Simulation summary

C40 NbSi2 by MACE-MPA-0 (machine-learned potential) → volume 14.7 Å³ per atom; vs lab value: volume 14.60 Å³/atom (diffraction)
La6MnN2Zn (I4/mmm), -1.2% (110) biaxial strain by HSE06 (remark: doubtful) → volume 25.2 Å³ per atom
NbTi (Fd-3m) by PBEsol → volume 17.0 Å³ per atom
Ag2As2LaSr (P-3m1), at the lattice parameters of SrLaAg2Sb2 by LDA → density of states within about 0.2 eV of the Fermi level 0.462 states/eV per atom
Ba2CrNbOS5 (I4mm) by PBEsol (remark: not the ground state) → formation energy -1.58 eV per atom
Au3Hf2Rh (P4mm), ε_[110] = -0.5%, uniaxial by SevenNet-0 (machine-learned potential) → volume 18.1 Å³ per atom
Hg2Zn4TeSSe4 (C2), +2.4% shear strain between [100] and [010] by PET-MAD-S 1.6 (machine-learned potential) → lowest optical phonon at the zone centre (negative if imaginary) 26.62 cm⁻¹
AlMn2V (Fm-3m) by AM05 (remark: doubtful) → density of states within about 0.2 eV of the Fermi level 0.742 states/eV per atom, mean Fermi velocity 2.177 10⁵ m/s, spin polarisation near the Fermi level -88.82 %, largest spin moment on one atom 1.293 μB; vs lab value: ordered moment 1.5 μB (for Mn, give or take 0.3, by neutron diffraction)
Ga2Se6Zn3 (R3), uniaxially strained by +2% along [0001], zero transverse strain by r2SCAN → calculated smallest direct gap 1.688 eV
CuHfO3 (R3c) by r²SCAN+rVV10 → volume 11.2 Å³ per atom
HIOSr (P63mc) by PBEsol → elastic Debye temperature 209.1 K
Ag2Al2Mg (C2/m), +3.6% (001) biaxial strain by r2SCAN → calculated band gap 0.00 eV